TlHgAs3S6 (P21/c): theory against experiment

Density. Calculations give 4.99 g/cm³ with r2SCAN+rVV10 and 4.71 g/cm³ with r2SCAN meta-GGA. In the lab it is 5.036 g/cm³ (simonite, calculated from the unit cell, X-ray).

Volume. Calculations give 24.88 Å³/atom with r2SCAN+rVV10 and 26.37 Å³/atom with r2SCAN meta-GGA. Measurements give 24.63 Å³/atom (diffraction).